compound & symmetry & system & theory & remark & highest optical phonon frequency at Γ [cm-1] & measured \\
\hline
O5 Sr3 Ti1 & I4/mcm & - & MACE-MPA-0 (machine-learned potential) & without LO-TO splitting & 757 & - \\
zincblende indium(III) arsenide & - & under uniaxial strain of -0.75% in the [111] direction & DFT-PBE & without LO-TO splitting & 203 & unstrained InAs (F-43m): highest zone-centre phonon 214.8 cm⁻¹ \\
CaF2-type nickel disilicide & - & under uniaxial strain of +2.4% in the [001] direction & GFN1-xTB (tight binding) & without LO-TO splitting & 203 & - \\
rocksalt lanthanum phosphide & Fm-3m & - & DFT-PBE & without LO-TO splitting & 155 & - \\
ZrSiO4 & Cmmm & - & DFT-PBE & without LO-TO splitting & 813 & ZrSiO4 (zircon, tetragonal, I41/amd): highest zone-centre phonon 1008 cm⁻¹ (Raman spectroscopy) \\
KCdSb & P4/nmm & +1.5% uniaxial strain along [110] & AM05 & without LO-TO splitting & 141 & - \\
AlGaCO & R3m & at 10 GPa & DFT-r2SCAN & without LO-TO splitting & 764 & - \\
Sn2CGe & Pmm2 & - & PET-OMAD-S (machine-learned potential) & without LO-TO splitting & 621 & - \\
Br1 Cl1 N2 Zr2 & Pmm2 & under biaxial strain of +0.8% in the (001) plane & PBE+D3(BJ) & without LO-TO splitting & 627 & - \\
FeCo2CSn & P4/mmm & - & MACE-MPA-0 (machine-learned potential) & without LO-TO splitting & 539 & - \\
ScZnAlO4 & R3m & +2% biaxial strain in the (0001) plane & DFT-PBEsol & without LO-TO splitting & 704 & - \\
In2 O6 Si1 Zn1 & P-6m2 & - & MACE-MPA-0 (machine-learned potential) & without LO-TO splitting & 983 & - \\
Sn2Te2SeS & Pm & - & PET-MAD-S 1.6 (machine-learned potential) & without LO-TO splitting & 272 & - \\
Al3 As5 Ga2 & R3m & - & GFN1-xTB (tight binding) & without LO-TO splitting & 359 & - \\
PZT 50/50 (Pb2ZrTiO6) & P4/mmm & - & MACE-MPA-0 (machine-learned potential) & without LO-TO splitting & 716 & - \\
Ag2 Y1 & I4/mmm & strained +2.25% in shear between [110] and [001] & MACE-MPA-0 (machine-learned potential) & without LO-TO splitting & 149 & - \\